Calculated properties

Task: estimate the DFT (LDA) result for a v$_{\mathrm{O}}^{×}$ center in HfMnO$_3$ (R3c) (vs. pure elements, 40 atoms/cell) (remark: doubtful).
Answer: formation energy 6.32 eV

Q: What does DFT-r2SCAN give for the (11$\bar{2}$0) facet of 3R-copper indium oxide (thickness t = 9.9 Å)?
A: The valence band maximum below the vacuum level is 4.50 eV.

Q: What does revPBE give for Ba$_3$Si$_4$ (P4$_2$/mnm) (remark: doubtful: it includes the strain energy of another functional's geometry)?
A: The formation energy from the elements is -0.40 eV per atom.
As measured, it has a formation enthalpy of -354.9 kJ/mol (powder, Knudsen effusion vapour pressures).

Task: estimate the PBE+D3(BJ) result for W$_3$TaSe$_8$ (P$\bar{6}$m2).
Answer: C$_{44}$ 19.80 GPa

Q: What does DFT-r2SCAN give for a P$_{\mathrm{O}}$ center (site 3 of 8) in Zn$_3$CdO$_4$ (P3m1) (on 1 of 24 sublattice sites)?
A: The unit-cell edge length a is 3.320 angstrom, the c is 21.99 angstrom, the avg. dopant–NN distance (4 neighbors) is 2.282 angstrom and the change in average atomic volume is 2.416 %.

Task: estimate the DFT-PBEsol result for the (11$\bar{2}$0) facet of wurtzite boron nitride (thickness t = 7.7 Å).
Answer: calculated electronic band gap 3.91 eV
Measurements on bulk BN (h-BN, P63/mmc) find a band gap of 5.97 eV (approximate).

Task: estimate the PBE+D3(BJ) result for a Te$_{\mathrm{i}}^{×}$ center in In$_3$Te$_4$ (R$\bar{3}$m) (28-site supercell, μ_Te at the Te-rich limit).
Answer: formation energy 1.75 eV

Task: estimate the PET-OMat-S (machine-learned potential) result for ZrLiSiP (P4/nmm).
Answer: C$_{44}$ 85.48 GPa, isotropic Poisson ratio (VRH) 0.173, polycrystalline longitudinal sound velocity 6.933 km/s, isotropic aggregate V$_S$ 4.359 km/s and Debye temperature from elastic constants 569.0 K

Q: What does PBE+D2 give for a Fe$_{\mathrm{Ga}}$ center (site 2 of 2) in 2H epsilon-gallium selenide (on 1 of 16 sublattice sites) (remark: doubtful: the moment doesn't fit the electron count, so bands are partly filled on this k-mesh)?
A: The net μ$_{spin}$ per cell is 3.569 μB and the maximum atom-resolved spin moment is 3.054 μB.

Q: What does DFT-r2SCAN give for Hf2CoCuGe2 (R3m) (remark: doubtful: it includes the strain energy of another functional's geometry)?
A: The formation energy from the elements is -0.55 eV per atom.

Q: What does DFT-PBEsol give for orthorhombic lanthanum titanium trioxide (Pnma)?
A: The unit-cell edge length a is 5.583 angstrom, the b-axis length is 7.833 angstrom, the c is 5.513 angstrom, the mass density is 6.469 g/cm3, the average distance from each atom to its closest neighbor is 2.088 angstrom and the minimum interatomic distance is 1.989 angstrom.
When it is measured, a = 5.644, b = 5.588, c = 7.901 Å (orthorhombic perovskite, GdFeO3-type, 8 K, Pbnm setting, high-resolution neutron powder diffraction, on the paper's own axes).

Q: What does DFT-r2SCAN give for a Zn$_{\mathrm{Mg}}^{×}$ center (site 2 of 3) in Zn$_2$CdMg$_3$O$_6$ (P3m1) (vs. pure elements, 36 atoms/cell)?
A: The formation energy is 2.55 eV.

Task: estimate the DFT-PBE result for PbAu$_2$Na$_2$Ge (Cm).
Answer: unit-cell edge length a 10.87 angstrom, b-axis length 4.629 angstrom and c 7.606 angstrom

Q: What does r2SCAN+D3(BJ) give for a nanosheet of MoSSe (Pnma) (3 ML)?
A: The valence band maximum below the vacuum level is 5.34 eV.

Task: estimate the vdW-DF-C09 result for the (11$\bar{2}$0) facet of CdLiO$_2$ (R$\bar{3}$m) (thickness t = 8.0 Å).
Answer: vacuum work function 5.40 eV

Q: What does DFT-PBEsol give for a Sc$_{\mathrm{Hf}}$ center in D023 hafnium trialuminide (I4/mmm) (on 1 of 10 sublattice sites)?
A: The density of states N(E) averaged over approximately E$_F$ ± 0.4 eV is 0.285 states/eV per atom.

Q: What does DFT (LDA) give for a Se$_{\mathrm{S}}^{×}$ center in MoNbSSe$_3$ (P3m1) (supercell of 24 atoms) (remark: doubtful)?
A: The density of states N(E) averaged over approximately E$_F$ ± 0.4 eV is 0.383 states/eV per atom.

Q: What does MS2 give for the (010) facet of Si$_2$GeN$_4$ (P2$_1$/m) (thickness t = 7.5 Å)?
A: The valence band maximum below the vacuum level is 5.95 eV.

Q: What does DFT-r2SCAN give for the (11$\bar{2}$0) facet of AlGa$_2$P$_2$As (P3m1) (thickness t = 7.8 Å)?
A: The electron affinity χ is 4.17 eV.

Task: estimate the DFT-PBE result for Mg3CdO4 (C2/m).
Answer: volume 10.7 A^3/atom

Task: estimate the r2SCAN+D4 result for a (111) thin film of Cd$_3$Ca (thickness of about 13 Å, with substitution of the outermost Ca by Bi) (remark: doubtful).
Answer: density of states N(E) averaged over approximately E$_F$ ± 0.2 eV 0.507 states/eV per atom

Q: What does DFT-PBEsol give for the (10-10) surface of TaW2 (P-3m1) (15.8 Å film) (remark: doubtful: it includes the strain energy of another functional's geometry)?
A: The specific surface energy is 3.67 J m⁻².

Q: What does DFT-PBEsol give for a nanosheet of Mo$_4$S$_6$TeSe?
A: The enthalpy of mixing from the two-dimensional end members Mo$_2$S$_3$Se and Mo$_2$S$_3$Te of the same structure type is 1.914 meV atom⁻¹.

Q: What does DFT-r2SCAN give for the (110) surface of ScAu2In (Fm-3m) (7.1 Å film)?
A: The vacuum work function is 4.20 eV.